As2Ba3H3Mg3Sb in R3 by PBEsol → aggregate compressional wave velocity VP 4.002 km s⁻¹, isotropic aggregate VS 2.408 km s⁻¹, Debye temperature derived from elastic moduli 281.0 K
MgSeTe4Zn4 in Imm2 by r2SCAN → static k value 9.7
LaFe2SiP in I4mm by SevenNet-l3i5 (machine-learned potential) → formation energy from the elements -0.83 eV per atom
BeCdPb2Bi4 in I-4 by PET-OMat-S (machine-learned potential) → shear modulus (VRH average) 10.87 GPa, Young's modulus (Voigt–Reuss–Hill average) 29.31 GPa, elastic modulus C11 39.85 GPa, elastic modulus C12 27.54 GPa, elastic modulus C13 27.99 GPa, elastic modulus C33 43.53 GPa
Mg2Cd4S3Se3 in P3m1, +1% biaxial strain in the (0001) plane by PET-MAD-S 1.6 (machine-learned potential) → V/N 26.4 Å^3/atom
Ge2HfO8Si in Pmmm by vdW-DF3-opt1 → average electron effective mass 0.35 m₀
BaSnTe2 in P4/mmm by PET-OMAD-S (machine-learned potential) → V/N 37.0 Å^3/atom
strontium thioaluminate in I422 by PET-OMat-S (machine-learned potential) → formation energy from the elements -1.45 eV per atom
ordered Zr0.5Ti0.5O2 in C2, (001)-plane biaxial strain: +3%, cell clamped out of plane by evGW0@PBEsol → calculated band gap 5.33 eV; vs measured: unstrained Zr0.5Ti0.5O2 (alloy, Pbcn): band gap = 3.65 eV (diffuse reflectance at room temperature)
laitakarite (Bi4Se3) by r2SCAN+rVV10 → V/N 30.7 Å^3/atom; vs measured: volume = 30.08 Å³/atom (diffraction)
CrMo3TiZr in R3m by PBEsol → compression modulus 203 GPa
h-boron nitride, +0.5% [11-20] uniaxial strain by GFN1-xTB (tight binding) → total energy per atom referenced to zero strain 0.552 meV per atom, longitudinal stress in uniaxial tension (+) or compression (−) 3.791 GPa
Ga4PAsSb2 in R3m, at 4.5 GPa by PBEsol (remark: without LO-TO splitting) → top zone-centre optical mode 369 cm^-1
Bi3Sn in Pmm2 by PBEsol → V/N 31.7 Å^3/atom
Au2CaGa2Sc in P-3m1 by PBEsol (remark: without LO-TO splitting) → top zone-centre optical mode 222 cm^-1
Pb3SeSnTe3 in P4/mmm, (001) plane strained biaxially by +2% by HISS+SOC → calculated band gap 0.38 eV
B4InN3P2 in Cm by SOGGA → calculated band gap 0.00 eV
Na2CaZnF6 in Fm-3m by BEEF-vdW → formation energy from the elements -2.97 eV per atom
AgAsO3 in C2/m by r2SCAN → V/N 12.2 Å^3/atom; vs measured: AgAsO3 (Pca21): volume = 13.57 Å³/atom (diffraction)
Zr3V3C5N in P4/mmm by HSE06 → magnetic moment 0.24 μ_B/atom
MgLuScIn in F-43m by PBEsol → electrical resistivity at 300 K 26.5 μΩ·cm
ordered Ga0.5Al0.5N in P4/nmm, (001) plane strained biaxially by -0.8% by sX-LDA → calculated Eg^dir 3.408 eV
Hf2S3Se3Ti in P1 by optB88-vdW → hole effective mass mh* harmonically averaged over directions 0.320 m₀
ScSnY in P4/nmm by MACE-MPA-0 (machine-learned potential) → compression modulus 59 GPa
Rb4RuO4 in C2/m, +1.12% shear strain between [100] and [010] by HSE06 (remark: without LO-TO splitting) → top zone-centre optical mode 717 cm^-1
Pd2Cu3In in P-62m by HISS → calculated band gap 0.00 eV
CdHfN2 in R-3m, -1.6% biaxial strain in the (0001) plane by r2SCAN → unit cell dimension a 3.233 Å, cell length c 16.44 Å, crystallographic density Dx 10.68 g/cm^3, average nearest-neighbor distance 2.260 Å, min. Cd–1NN distance 2.446 Å, longest Cd bond length in the first coordination shell 2.446 Å
In3Pt2 in C2/m by PBEsol → b 4.551 Å, cell length c 5.530 Å, crystallographic density Dx 12.31 g/cm^3, average nearest-neighbor distance 2.721 Å, average bond length from In to its 4 closest atoms 2.788 Å
GaNaO8Se2 in C2/m by MACE-MPA-0 (machine-learned potential) → V/N 14.5 Å^3/atom
ordered In0.25Al0.75Se in P63mc by LDA → calculated band gap 0.91 eV
Sr2MnZnO2Se2 in Cm, on the lattice of Sr2MnZnO2S2 by r2SCANh → magnetic moment 0.00 μ_B/atom
ordered In0.5Ga0.5As in Pmm2 by HSE06 (remark: doubtful: it includes the strain energy of another functional's geometry) → formation energy from the elements 0.07 eV per atom